DFT results

Task: estimate the rVV10 result for C8H4N2S2 in No. 14 (4.5 GPa).
Answer: volume 9.8 Å³/atom
In experiments on C8H4N2S2 (P21/c) at ambient pressure, the volume is 11.69 Å³/atom (153 K, diffraction).